Calculations on the Ti3Ru(010) surface (space group Immm) (13.3 Å thin film) with HSEsol yield a calculated bandgap of 0.00 eV.
Calculations on FeNi5 (space group P4/mmm) with r2SCAN meta-GGA yield a cell volume per atom of 10.7 Å3/atom.
Calculations on substitutional O on the N site (5-fold site) in Nb4N5 (space group I4/m) (sublattice concentration 1/20) with WC yield an average DOS within approximately ±0.4 eV of the Fermi level of 0.261 states/eV per atom.
With HSE06 hybrid DFT, we obtain for substitutional In on the Ta site in nickel tantalate (space group P4_2/mnm) (sublattice concentration 1/8) a calculated HOMO-LUMO gap of 1.101 eV, a net spin magnetization integrated over the cell of 6 Bohr magnetons and a max. atomic spin moment m_s of 1.747 Bohr magnetons.
With HSEsol, we obtain for Y4Au3Zn (space group P4/mmm) an average DOS within approximately ±0.4 eV of the Fermi level of 0.475 states/eV per atom.
With HSE06 hybrid DFT, we obtain for substitutional Ir on the Ag site in AgCu2PS4 (space group Pmn2_1) (sublattice concentration 1/4) an a-axis lattice constant of 7.539 Å, a unit-cell edge length b of 6.279 Å, a lattice parameter c of 6.255 Å, a ⟨d_NN⟩ (dopant site, 4-fold coordination) of 2.384 Å and a relative variation of the volume per atom of -2.075 %.
With r²SCAN+D3(BJ), we obtain for H4MnS2Cl2 (space group C2/m) an average electron effective mass of 1.24 m_e.
Calculations on a neutral interstitial Cu atom in BeZnSe2 (space group Cm) (32 atoms/cell) with r2SCAN meta-GGA yield a maximum atomic displacement in the host lattice of 0.224 Å.
With r2SCAN meta-GGA, we obtain for the V3Mo2Cr4(10-10) surface (space group P-3m1) (10.8 Å thin film) a work function φ of 4.01 eV.
With DFT (PBEsol), we obtain for the In3Sn(100) surface (space group I4/mmm) (7.0 Å thin film) a calculated bandgap of 0.00 eV.
With r²SCAN+D4, we obtain for the GaAl4PAs4(100) surface (space group Imm2) (8.0 Å thin film) an EA of 4.09 eV.
Calculations on substitutional Pb on the Bi site in Cu2BiO4 (space group C2/c) (sublattice concentration 1/4) with PBEsol+DMFT yield a largest long-lived d-shell local moment in the paramagnetic state of 0.362 Bohr magnetons and a largest instantaneous d-shell magnetic moment of 0.865 Bohr magnetons.
Calculations on the hafnium oxide(100) surface (space group Pmn2_1) (6.8 Å thin film) with r2SCAN meta-GGA (remark: doubtful: two programs disagree under PBEsol) yield a calculated minimum direct band gap of 4.152 eV. Experiment gives bulk HfO2 (monoclinic, P21/c) a smallest direct gap of 5.61 eV (powder, 300 K, diffuse reflectance).
Calculations on a neutral W-on-Ru antisite (site 2 of 8) in W3MoRu12 (space group Pmm2) (32-atom cell, from the pure elements) with HSE06 hybrid DFT (remark: doubtful: it includes the strain energy of another functional's geometry) yield an E_form of 0.38 eV.
With DFT-LDA, we obtain for a two-dimensional crystal of SnHgSe2 (space group R3m) (1 ML) (remark: doubtful: it includes the strain energy of another functional's geometry) an E_form of -0.10 eV/atom.
With HSE06 hybrid DFT, we obtain for the Ca3PdCu(010) surface (space group P2_1/m) (8.3 Å thin film) (remark: doubtful: it includes the strain energy of another functional's geometry) a specific surface energy of 0.69 J/m2.
Calculations on a neutral missing Ir atom in SrIrIn2Ga2 (space group Pmma) (24-atom supercell, elemental reference states) with r2SCAN meta-GGA yield an E_form of 2.09 eV.
Calculations on ScTa2Ga4 (space group I4/mmm) with r2SCAN meta-GGA yield an E_form of -0.42 eV/atom.
With DFT (PBEsol), we obtain for a (0001)-cut slab of Ag3Cu (approximately 9 Å thick, with Zn on the outermost Ag sites) a work function φ of 4.56 eV.
With r²SCAN+D3(BJ)-ATM, we obtain for the (11-20) surface of CdSnO3 (space group R3c) (11.1 Å film) a calculated bandgap of 1.30 eV. Experimentally, bulk CdSnO3 (perovskite) has a band gap of 3.0 eV.
With r2SCAN meta-GGA, we obtain for a neutral Sn vacancy in CaSn2Sb (space group P4/mmm) (32-atom cell, from the pure elements) an E_form of -0.01 eV.
With PET-OMat-S (machine-learned potential), we obtain for the (110) surface of TaPtAl (space group F-43m) (10.6 Å film) a specific surface energy of 2.21 J/m2.
Calculations on the (100) surface of Cu3Ge (space group I4/mmm) (14.7 Å film) with DFT-LDA yield a calculated bandgap of 0.00 eV.
With HSE06 hybrid DFT, we obtain for L12 PdCu3 an average DOS within approximately ±0.4 eV of the Fermi level of 0.244 states/eV per atom.